First-principles data

1. AgInGeS4 [I-4, no. 82]: GGA-PBEsol cell volume per atom 23.8 Å³ per atom
2. Al2GeSe [I-42d, no. 122], external pressure of 4 GPa: GGA-PBEsol second-order elastic constant C33 107.6 GPa, second-order elastic constant C44 40.19 GPa, isotropic Poisson ratio (VRH) 0.326, polycrystalline longitudinal elastic wave velocity v_l 5.560 km s⁻¹, transverse acoustic velocity v_T in polycrystalline form 2.827 km s⁻¹, elastic-constant Debye temperature T_D 334.6 K
3. Sc4RhAu2Ga [R-3m, no. 166]: MACE-MPA-0 (machine-learned potential) (remark: without LO-TO splitting) ω_max(Γ) 202 cm⁻¹
4. Sc3CuO [P4/mbm, no. 127]: LDA (remark: without LO-TO splitting) ω_max(Γ) 499 cm⁻¹
5. beta-nickel diarsenide, ε_biax = +2.25% in the (001) plane: GGA-PBEsol mean density of states in a window of roughly ±0.2 eV centred on E_F 0.419 states/eV per atom, strain energy 9.691 meV/atom, mean in-plane normal stress in the tension-positive convention 4.199 GPa
6. RhSn2 [Cmce], +2% biaxial strain in the (010) plane: HSE06 cell volume per atom 20.7 Å³ per atom [measured: unstrained RhSn2 (I4/mcm): volume 19.25 Å³/atom (diffraction)]
7. ordered PtS1.5Te0.5 [P-1, no. 2]: GGA-PBEsol mean density of states in a window of roughly ±0.4 eV centred on E_F 0.231 states/eV per atom
8. 21H-SiC [P3m1], +2% biaxial strain in the (0001) plane, other dimensions held: HSE06 calculated energy band gap 2.41 eV [measured: unstrained SiC (phase not stated): band gap 3.0 eV (indirect)]
9. anti-CdI2-type tantalum hemicarbide, ε_biax = -1.5% in the (11-20) plane: vdW-DF-C09 calculated energy band gap 0.00 eV [measured: unstrained Ta2C (P-3m1): band gap 0 eV (a metal, no gap)]
10. yttrium orthoferrite [P4mm, no. 99]: r²SCAN (remark: not the ground state) ρ_calc 4.972 g cm⁻³, average nearest-neighbor distance 1.975 Å, unit cell dimension a 3.658 Å, c-axis lattice parameter 4.812 Å, d_min(Fe–any atom) 1.849 Å [measured: YFeO3 (perovskite, Pnma): density 5.667 g/cm³ (from unit-cell volume)]
11. C28H16S2 [P21/c, no. 14], external pressure of 4.5 GPa: HISS calculated minimum direct band gap 2.809 eV
12. LuCoF5 [C2/c, no. 15]: PET-OMat-S (machine-learned potential) cell volume per atom 14.4 Å³ per atom
13. Ba2MnB2O6 [C2/m], spins alternating (110) planes: MS1 cell volume per atom 13.2 Å³ per atom
14. LiBi4Nb3O14 [C2/c], +4.5% shear strain between [001] and [010]: r²SCAN hole effective mass (harmonic mean over directions) 1.298 m_0, strain energy 4.670 meV/atom, shear stress component 2.431 GPa
15. ilmenite-type ZnTiO3 [R-3], +3% biaxial strain in the (0001) plane: GGA-PBEsol (remark: doubtful) hole effective mass (harmonic mean over directions) 1.646 m_0
16. PtPd3 [Cmmm]: PET-OMat-S (machine-learned potential) Voigt–Reuss–Hill shear modulus 44.95 GPa, Young's modulus (Voigt–Reuss–Hill average) 124.7 GPa, isotropic Poisson ratio (VRH) 0.388, polycrystalline longitudinal elastic wave velocity v_l 4.191 km s⁻¹, transverse acoustic velocity v_T in polycrystalline form 1.796 km s⁻¹, elastic-constant Debye temperature T_D 243.3 K
17. Fe3Co [Immm, no. 71], (010) biaxial strain, ε_∥ = +4.5%, ε_⊥ = 0: BEEF-vdW magnetization M 2.42 μB per atom [measured: unstrained Fe0.75Co0.25 (alloy, Im-3m): saturation moment per atom 2.45 μB (magnetization)]
18. La4BiAs2Te [P2/m]: HSE06 ΔH_f -1.73 eV atom⁻¹
19. RbZnAuTe2 [Cmme], -1.2% biaxial strain in the (010) plane: CHGNet 0.3.0 (machine-learned potential) cell volume per atom 35.1 Å³ per atom
20. CAl4F6O [R3m, no. 160]: HSEsol calculated energy band gap 3.50 eV
21. Cs2SnClBr5 [I4mm]: PET-MAD-S 1.6 (machine-learned potential) second-order elastic constant C44 8.10 GPa, isotropic Poisson ratio (VRH) 0.261, polycrystalline longitudinal elastic wave velocity v_l 2.168 km s⁻¹, transverse acoustic velocity v_T in polycrystalline form 1.232 km s⁻¹, elastic-constant Debye temperature T_D 123.7 K
22. rock-salt tin monosulfide [Fm-3m, no. 225], external pressure of 3 GPa: LDA cell volume per atom 22.0 Å³ per atom [measured: SnS (Fm-3m) at ambient pressure: volume 24.39 Å³/atom (diffraction)]
23. rock-salt rubidium fluoride [Fm-3m, no. 225], uniaxially strained by +2% along [001], zero transverse strain: GGA-PBEsol average nearest-neighbor distance 2.805 Å, d_min(Rb–first shell) 2.805 Å, longest Rb–neighbour distance in the first coordination sphere 2.861 Å
24. cubic strontium titanate [Pm-3m, no. 221], shear strain of +3% between the [001] and [110] directions: r²SCAN electron effective mass m* 0.61 m_0 [measured: SrTiO3 (Pm-3m): electron mass 1.5 mₑ (a cyclotron mass, at a low temperature, by quantum oscillations, on electron-doped single crystals)]